Computed values

At the HSE06 hybrid DFT level, BiCd2SbO6 [P21] shows a computed band-gap energy of 2.97 eV.

At the HSE06 hybrid DFT level, Nb5GaC2 [Immm] shows a computed band-gap energy of 0.00 eV.

According to evGW0, orthorhombic BeSiN2 [Pna21] has a computed band-gap energy of 7.60 eV.

According to HSE06 with spin-orbit coupling, Cd7ZnTe8 [F-43m, #216] has a computed band-gap energy of 1.30 eV.

At the HSE06 hybrid DFT level, Si3Te2Se [P-3m1, #164] shows a computed band-gap energy of 0.00 eV.

At the HSE06 hybrid DFT level, tetragonal calcium tungsten oxide shows a computed band-gap energy of 5.69 eV.

According to HSE06 hybrid DFT, SrZnB2O5 [C2, #5] has a computed band-gap energy of 5.47 eV.

According to r²SCANh, GaGeSe [R-3m, #166] has a computed band-gap energy of 1.24 eV.

According to HSE06 hybrid DFT, Li2CoSnO4 [P2/m, #10] has a computed band-gap energy of 3.50 eV.

According to r²SCANh, Nb3Sb2Te5 [I-43m] has a computed band-gap energy of 1.43 eV.

According to DD-r²SCANH with spin-orbit coupling, Ca2YNbO6 [P21/c, #14] has a computed band-gap energy of 5.99 eV.

At the an optimally tuned hybrid with spin-orbit coupling level, BaAg2SnS4 [I222, #23] shows a computed band-gap energy of 1.80 eV. As measured, BaAg2SnS4 (I222) has a band gap of 1.88 eV (orthorhombic, single crystal).

According to G0W0 with spin-orbit coupling, CdSnAsP [Cc, #9] has a computed band-gap energy of 0.61 eV.

At the HSE06 hybrid DFT level, Sb2OSe2 [C2/m, #12] shows a computed band-gap energy of 1.45 eV.

According to HSE06 hybrid DFT, cubic zirconium tungstate [P213, #198] has a computed band-gap energy of 5.26 eV. When it is measured, the band gap is 4.0 eV (powder).

According to HSE06 hybrid DFT, Sn2P2Se6 [Pc] has a computed band-gap energy of 2.00 eV. As measured, Sn2P2Se6 (Pc) has a band gap of 2.0 eV (77 K).

According to HSE06 hybrid DFT, Ag2B2TeS3 [C2, #5] has a computed band-gap energy of 1.98 eV.

At the an optimally tuned hybrid with spin-orbit coupling level, strontium pyroborate (Sr2B2O5) [P21/c, #14] shows a computed band-gap energy of 7.89 eV.

According to HSE06 hybrid DFT, SrNi4O8 [R-3m, #166] has a computed band-gap energy of 1.71 eV.

At the HSE06 hybrid DFT level, MgZnSeS [Pna21, #33] shows a computed band-gap energy of 3.52 eV.

According to r2SCAN meta-GGA, Ga3Ir(NO2)4(NO3)16 [P1, #1] has a computed band-gap energy of 0.88 eV.

According to DD-r²SCANH with spin-orbit coupling, RbNaS2O7 [P-1, #2] has a computed band-gap energy of 10.46 eV.

According to DD-RSH-CAM, VBO4 [I-4, #82] has a computed band-gap energy of 6.65 eV.

At the HSE06 hybrid DFT level, In2HfS3 [P21/m] shows a computed band-gap energy of 0.56 eV.

At the G0W0 with spin-orbit coupling level, CsZnP [P63/mmc] shows a computed band-gap energy of 1.34 eV.

At the r²SCANh level, Ti7Sn16GeO32 [I222] shows a computed band-gap energy of 1.92 eV.

At the an optimally tuned hybrid with spin-orbit coupling level, AgO [P21/c] shows a computed band-gap energy of 0.97 eV. In experiments on AgO (P21/c), the band gap is 0.7 eV (monoclinic).

At the HSE06 hybrid DFT level, Zn12ZrTi23O60 [Cm, #8] shows a computed band-gap energy of 4.54 eV.

At the r²SCAN+rVV10 level, Ag2HgSiTe3Se [Cm, #8] shows a computed band-gap energy of 0.49 eV.

At the r²SCAN+rVV10 level, strontium yttrium oxide (SrY2O4) [Fd-3m, #227] (treated as non-magnetic) shows a computed band-gap energy of 4.28 eV. Experiment gives SrY2O4 (Pnma) a band gap of 6.1 eV (vacuum-ultraviolet reflectance).

At the HSE06 hybrid DFT level, Zn2TeCl3 [P21/c, #14] shows a computed band-gap energy of 3.46 eV.

At the B3LYP level, TiSn15O32 [Fmmm] shows a computed band-gap energy of 3.11 eV.